Simulation summary

Within GAM, Ni2SSe (space group P-4m2) (on the lattice of Pt2SSe) is found to have a density of states within about 0.2 eV of the Fermi level of 1.066 states/eV per atom, a mean Fermi velocity of 1.376 10⁵ m/s and a spin polarisation near the Fermi level of -36.09 %.
Within r2SCAN, PtNiCu2Al6 (space group P3m1) (+1% biaxial strain in the (0001) plane) is found to have a density of states within about 0.2 eV of the Fermi level of 0.182 states/eV per atom, an energy relative to the unstrained cell of 2.600 meV/atom and a mean in-plane stress, positive in tension of 2.848 GPa.
cubic Al6Mg2N (space group Fm-3m) (using the Mg2Sc6N cell parameters) was studied in HSE06, where its density of states within about 0.2 eV of the Fermi level equals 0.197 states/eV per atom, its shear modulus (Hill average) equals 1.21 GPa, its Young's modulus (Hill average) equals 3.43 GPa, its elastic constant C11 equals 7.16 GPa, its elastic constant C12 equals 6.18 GPa and its elastic constant C44 equals 2.20 GPa.
Within PBEsol+SOC, monoclinic Mo2Lu2C3 (space group C2/m) (under biaxial strain of -0.75% in the (001) plane) is found to have a density of states within about 0.2 eV of the Fermi level of 0.310 states/eV per atom.
tetragonal TaHfBa2O6 (space group P4/mmm) (ε_biax = +2% in the (110) plane, all other strains zero) was studied in PBEsol, where its density of states within about 0.2 eV of the Fermi level equals 0.241 states/eV per atom, its energy relative to the unstrained cell equals 14.18 meV/atom and its mean in-plane stress, positive in tension equals 8.051 GPa.
orthorhombic Zn2BaSi (space group Pmmn) was studied in HSEsol, where its density of states within about 0.2 eV of the Fermi level equals 0.252 states/eV per atom and its energy relative to the R3m structure equals -25.58 meV/atom.
Within SOGGA, tetragonal Sc4AsTe2Se (space group I4/mmm) is found to have a density of states within about 0.2 eV of the Fermi level of 0.477 states/eV per atom.
Within HSE06, tetragonal RuScC2 (space group P4/nmm) is found to have a density of states within about 0.2 eV of the Fermi level of 0.443 states/eV per atom, a shear modulus (Hill average) of 51.47 GPa, a Young's modulus (Hill average) of 143.1 GPa, an elastic constant C11 of 282.8 GPa, an elastic constant C12 of 173.2 GPa and an elastic constant C13 of 172.6 GPa.
Mn3Co4Pt3 (space group P3m1) was studied in r2SCAN, where its density of states within about 0.2 eV of the Fermi level equals 0.784 states/eV per atom, its spin polarisation near the Fermi level equals 6.96 % and its largest spin moment on one atom equals 3.306 μB.
Within LDA (VWN), hexagonal In3PdIrHf3 (space group P-6) is found to have a density of states within about 0.2 eV of the Fermi level of 0.410 states/eV per atom.
Within PBEsol, tetragonal SnIn7Ba2 (space group P-4m2) (pressure: 2 GPa) (remark: doubtful) is found to have a density of states within about 0.2 eV of the Fermi level of 0.270 states/eV per atom.
Within optB88-vdW, hexagonal SnZnNi6 (space group P-6m2) is found to have a density of states within about 0.2 eV of the Fermi level of 1.110 states/eV per atom, a spin polarisation near the Fermi level of -37.34 % and a largest spin moment on one atom of 0.174 μB.
Within PBEsol, orthorhombic V3CP (space group Cmcm) (under biaxial strain of +1% in the (001) plane) is found to have a density of states within about 0.2 eV of the Fermi level of 0.739 states/eV per atom, an energy relative to the unstrained cell of 2.150 meV/atom and a mean in-plane stress, positive in tension of 3.339 GPa.
Within HSE06, LiMgPtBi (space group F-43m) is found to have a density of states within about 0.2 eV of the Fermi level of 0.159 states/eV per atom and a mean Fermi velocity of 7.386 10⁵ m/s.
Within r2SCAN-L, tetragonal AuPt6Fe (space group P4/mmm) (remark: doubtful) is found to have a density of states within about 0.2 eV of the Fermi level of 0.854 states/eV per atom and a spin polarisation near the Fermi level of -9.53 %.
trigonal Al3Cu2 (space group P-3m1) (under biaxial strain of +1.6% in the (10-10) plane) was studied in HSE06, where its density of states within about 0.2 eV of the Fermi level equals 0.200 states/eV per atom.
Sn5SiC4 (space group Cm) was studied in LAK, where its density of states within about 0.2 eV of the Fermi level equals 0.304 states/eV per atom.
monoclinic AlAu (space group P21/m) (+0.5% strain applied along the [001] axis) was studied in optB88-vdW, where its density of states within about 0.2 eV of the Fermi level equals 0.233 states/eV per atom.
orthorhombic MgHf2C (space group Cmcm) (using the Hf2ZnC cell parameters) was studied in PBEsol, where its density of states within about 0.2 eV of the Fermi level equals 0.525 states/eV per atom.
trigonal Bi2CoO6 (space group P-31m) was studied in r2SCAN+SOC, where its density of states within about 0.2 eV of the Fermi level equals 0.263 states/eV per atom, its largest spin moment on one atom equals 2.725 μB and its largest orbital moment on one atom, in size equals 0.094 μB.
hexagonal InMg7 (space group P-6m2) was studied in vdW-DF2, where its density of states within about 0.2 eV of the Fermi level equals 0.424 states/eV per atom.
TaNb2S3Se3 (space group Cm) was studied in r2SCAN+D3(BJ), where its density of states within about 0.2 eV of the Fermi level equals 0.753 states/eV per atom.
tetragonal trimanganese dinitride (Mn3N2) (space group I4/mmm) (+3% strain applied along the [001] axis) was studied in PBEsol (remark: not the ground state), where its density of states within about 0.2 eV of the Fermi level equals 0.656 states/eV per atom, its spin polarisation near the Fermi level equals -47.37 %, its largest spin moment on one atom equals 2.809 μB and its uniaxial stress, positive in tension equals 10.12 GPa. When unstrained Mn3N2 (I4/mmm) is measured, the ordered moment is 3.4 μB (for Mn, 11 K, neutron powder diffraction).
ZnRhTe (space group F-43m) (on the lattice of MnRhTe) was studied in SOGGA, where its density of states within about 0.2 eV of the Fermi level equals 0.445 states/eV per atom, its mean Fermi velocity equals 6.597 10⁵ m/s, its shear modulus (Hill average) equals 21.55 GPa, its Young's modulus (Hill average) equals 61.43 GPa, its elastic constant C11 equals 162.9 GPa and its elastic constant C12 equals 124.8 GPa.